Calculated properties

crystal, space group, method, calculated band gap by HISS [eV], calculated excess of the least direct gap over the band gap by HISS [eV], measured
IrTe6Br3, "R-3c, No. 167", HISS, 1.91, 0.13, -
tetragonal BiOCl, P4/nmm, HISS, 4.07, 0.62, "band gap = 3.3 eV (layered tetragonal, powder, diffuse reflectance)"
RbScSe2, "R-3m, No. 166", HISS, 2.72, 0.86, -
LaAuSn, "F-43m, No. 216", HISS, 0.34, 0.71, -